crystal  space group  functional  enthalpy of formation [eV/atom]  measured
Hg1 Se1 Te2 Zn2  I-4m2, tetragonal  LDA  -0.4  -
cubic distrontium silicide  -  r²SCAN  -0.5  Sr2Si (Pnma): formation enthalpy -119.1 kJ/mol (powder, 298 K, Knudsen effusion mass spectrometry and weight loss)
Cr2 Ge1 Se6 Si1  R3, rhombohedral  LDA  -0.4  -
MgSiP2 (magnesium silicon diphosphide)  Pna21, orthorhombic  PET-OMAD-S (machine-learned potential)  -0.4  -